r2SCAN run on Tc3Sb4 (space group C2/m) finished: formation energy = -0.04 eV/atom
r2SCAN run on Ag1 Bi1 Cl4(10-1) slab (space group P2/c, #13) finished: surface energy = 0.20 J/m2
r2SCAN+rVV10, without spin-orbit coupling, averaged at 300 K, over all directions run on GeSeS (space group P21/c) finished: mean hole mass = 2.23 mₑ
HSE06 run on olivine-type LiNiPO4 finished: calculated least direct gap = 5.70 eV; vs measured: optical gap = 5.1 eV (powder, main absorption edge in diffuse reflectance)
r2SCAN run on LiGdS2 (space group R-3m) finished: formation energy = -2.08 eV/atom
r2SCAN run on Cr12 Rh17 (space group I-43m, #217) finished: bulk modulus = 192 GPa
r2SCAN+rVV10 run on Cd3BeSe4 (space group P-43m), interstitial Ag finished: change of the cell's net moment with one Ag atom added = 0.00 μB
r2SCAN run on Na2 O4 Pt1 Zn1 (space group P2/m, #10) (remark: no self-trapped carrier was found) finished: hole self-trapping energy = 0.00 eV